DFT results

At the DFT (r2SCAN) level, orthorhombic Bi2TeO6 in Cmce, orthorhombic shows a r2SCAN gap without SOC of 2.04 eV.
According to DFT (r2SCAN), rhombohedral NaTlCa2Cl6 in R3, rhombohedral has a r2SCAN gap without SOC of 4.73 eV.
According to DFT (r2SCAN), orthorhombic MgBeTe2 in Pmn21, orthorhombic has a r2SCAN gap without SOC of 2.41 eV.
According to DFT (r2SCAN), monoclinic NaVO2F2 in P21, monoclinic has a r2SCAN gap without SOC of 2.62 eV.
According to DFT (r2SCAN), LiSrSeBr in R-3m has a r2SCAN gap without SOC of 3.87 eV.
According to DFT (r2SCAN), trigonal CsTl2Sb2Cl9 in P-3m1, trigonal has a r2SCAN gap without SOC of 2.24 eV.
According to DFT (r2SCAN), monoclinic Ga2Si2O7 in C2/m, monoclinic has a r2SCAN gap without SOC of 4.56 eV.
According to DFT (r2SCAN), monoclinic NaCeVO5 in C2/c, monoclinic has a r2SCAN gap without SOC of 2.36 eV.
At the DFT (r2SCAN) level, rhombohedral Sr2AgP in R-3m, rhombohedral shows a r2SCAN gap without SOC of 0.74 eV.
At the DFT (r2SCAN) level, AgIn5S8 in C2 shows a r2SCAN gap without SOC of 0.99 eV. In the lab, AgIn5S8 (cubic spinel, Fd-3m) shows a band gap of 1.8 eV (300 K, direct).
At the DFT (r2SCAN) level, zeta-V2O5 in C2/m, monoclinic shows a r2SCAN gap without SOC of 1.78 eV. Measurements on V2O5 (Pmmn) find an optical gap of 2.31 eV (powder, diffuse reflectance).
At the DFT (r2SCAN) level, monoclinic C14H8N2 in C2/c, monoclinic shows a r2SCAN gap without SOC of 3.01 eV.
According to DFT (r2SCAN), rhombohedral Co(NH3)3(CN)3 in R-3, rhombohedral has a r2SCAN gap without SOC of 3.71 eV.
At the DFT (r2SCAN) level, monoclinic GeRuTe in P21/c, monoclinic shows a r2SCAN gap without SOC of 0.39 eV.
According to DFT (r2SCAN), rhombohedral NaAg2AcCl6 in R3, rhombohedral has a r2SCAN gap without SOC of 3.04 eV.
According to DFT (r2SCAN), triclinic C8H11BO4 in P-1, triclinic has a r2SCAN gap without SOC of 3.76 eV.
According to DFT (r2SCAN), trigonal CsAu3Se2 in P-3m1, trigonal has a r2SCAN gap without SOC of 2.01 eV.
According to DFT (r2SCAN), tetragonal RbKMg2H6 in P4/mmm, tetragonal has a r2SCAN gap without SOC of 3.03 eV.
At the DFT (r2SCAN) level, triclinic C16H15N3O2S in P-1, triclinic shows a r2SCAN gap without SOC of 2.21 eV.
At the DFT (r2SCAN) level, monoclinic SrReO3 in C2/m, monoclinic shows a r2SCAN gap without SOC of 0.91 eV.
According to DFT (r2SCAN), orthorhombic KOCN in Ima2, orthorhombic has a r2SCAN gap without SOC of 5.42 eV.
According to DFT (r2SCAN), monoclinic Al2Ge2O7 in P21/c, monoclinic has a r2SCAN gap without SOC of 4.28 eV.
At the DFT (r2SCAN) level, cubic MgO in Pm-3m, cubic shows a r2SCAN gap without SOC of 3.49 eV. In the lab, MgO (Fm-3m) shows a band gap of 7.8 eV (direct).
According to DFT (r2SCAN), monoclinic C17H15N3O3 in Cc, monoclinic has a r2SCAN gap without SOC of 2.15 eV.
At the DFT (r2SCAN) level, orthorhombic RbCa2IO6 in Pnnm, orthorhombic shows a r2SCAN gap without SOC of 3.54 eV.
At the DFT (r2SCAN) level, Ca2BN2Br in R-3m shows a r2SCAN gap without SOC of 3.47 eV.
At the DFT (r2SCAN) level, orthorhombic GaIrS in Pmn21, orthorhombic shows a r2SCAN gap without SOC of 0.85 eV.
At the DFT (r2SCAN) level, monoclinic Sr4GeN4 in P21/c, monoclinic shows a r2SCAN gap without SOC of 1.22 eV.
At the DFT (r2SCAN) level, C12H14O4S in P21 shows a r2SCAN gap without SOC of 3.85 eV.
According to DFT (r2SCAN), rhombohedral AgScTe2 in R-3m, rhombohedral has a r2SCAN gap without SOC of 0.57 eV.
According to DFT (r2SCAN), trigonal BaPaTaS6 in P-31c, trigonal has a r2SCAN gap without SOC of 1.80 eV.
At the DFT (r2SCAN) level, monoclinic ordered Ge0.4375Si0.5625 in Pm, monoclinic shows a r2SCAN gap without SOC of 0.66 eV.